Calculated properties

ThSi2-type BaGe2 (110) surface, 10.0 Å film / PW91 (remark: doubtful: it includes the strain energy of another functional's geometry) / surface energy per unit area: 0.48 J/m2
C8 Hf2 Nb3 Ta3 (space group P1), neutral C-site vacancy (V_C) (site 5 of 8), 32-atom cell, from the pure elements / PBE / E_f: 0.91 eV
hexagonal graphite (C) / rVV10 / cell volume per atom: 8.9 Å3/atom; vs lab value: volume 8.82 Å³/atom (diffraction)
In2Si2O7 (space group C2/m), (110) surface, 15.7 Å film / PBE / CBM depth below vacuum: 5.11 eV